1. HfPtAl (space group P-62m), (10-10) surface, 12.3 Å film: PBEsol work function φ 4.14 eV
2. Ba₄CuZn intermetallic (space group P4/mmm, no. 123), (110) face, 11.3-Å-thick slab: r²SCAN work function φ 2.36 eV
3. Y₂MnGa₃ intermetallic (space group P6₃/mmc, no. 194), (101̄0) face, 14.3-Å-thick slab: r²SCAN work function φ 3.02 eV
4. Sc2HfGe2 (space group P4/mbm), (100) surface, 10.7 Å film: HSEsol work function φ 3.64 eV
5. PdNi2Al3 (space group P4/mmm), (110) surface, 4.1 Å film: r²SCAN work function φ 4.84 eV
6. BaCuZn₂ intermetallic (space group R3̄m, no. 166), (112̄0) face, 4.3-Å-thick slab: WC work function φ 2.40 eV
7. BaSrMgIn intermetallic (space group F4̄3m, no. 216), (110) face, 8.8-Å-thick slab: r²SCAN+D3(BJ) work function φ 2.88 eV
8. AlCu₂Mn Heusler alloy (space group Fm3̄m, no. 225), (110) face, 8.3-Å-thick slab: LDA work function φ 4.68 eV
9. ordered PdGe₀.₅Si₀.₅ (space group P2₁, no. 4), (100) face, 9.8-Å-thick slab: HSE06 work function φ 4.54 eV
10. ytterbium oxide bromide (space group P4/nmm, no. 129), 2D form, 1L: r²SCAN+D4 work function φ 7.12 eV
11. BaAuSn intermetallic (space group Imm2, no. 44), (100) face, 7.4-Å-thick slab: r²SCAN+SOC work function φ 3.04 eV
12. calcium ruthenium cobalt silicide (CaRuCoSi₂) (space group I4̄m2, no. 119), (100) face, 6.0-Å-thick slab: HSE06 work function φ 4.30 eV
13. NbVFe₂ intermetallic (space group P4/mmm, no. 123), (110) face, 7.9-Å-thick slab: r²SCAN (remark: doubtful) work function φ 4.46 eV
14. FeCu2Al4 (space group I4/mmm), (101) surface, 7.6 Å film: PBEsol work function φ 4.54 eV
15. LaTi2Ga4 (space group I4/mmm), (100) surface, 10.3 Å film: HISS work function φ 4.41 eV
16. Mg₄PtCu intermetallic (space group I422, no. 97), (100) face, 9.6-Å-thick slab: HSE12s work function φ 3.29 eV
17. barium copper silicide (Ba₃Cu₂Si₄) (space group C2/m, no. 12), (110) face, 7.7-Å-thick slab: LDA work function φ 2.90 eV
18. barium zinc silicide (BaZn₂Si₂) (space group I4/mmm, no. 139), (100) face, 8.9-Å-thick slab: BEEF-vdW work function φ 3.42 eV
19. ordered Ti₂Ge₀.₅Si₀.₅ (space group P4/mcc, no. 124), (101) face, 3.9-Å-thick slab: PBEsol work function φ 3.90 eV
20. L21 AlNi₂Ta, (110) face, 6.3-Å-thick slab: HSEsol+SOC work function φ 4.49 eV
21. ZrNb2MoN4 (space group P3m1), (11-20) surface, 4.5 Å film: r²SCAN work function φ 3.84 eV
22. 1T-PdSe2 (space group P-3m1), sheet, 4 layers: r²SCAN+D3(BJ) work function φ 5.31 eV; vs observed: PdSe2 (puckered pentagonal layered, Pbca): work function = 4.88 eV (film, 20 layers, Kelvin probe force microscopy)
23. Sr3Ca4, (101) film, about 9 Å thick ({710} on the underlying cubic axes): PBEsol work function φ 2.71 eV
24. VPtSe3Te, I substituting for Se (site 3 of 3) in a sheet, 16.7% I: r²SCAN work function φ 4.95 eV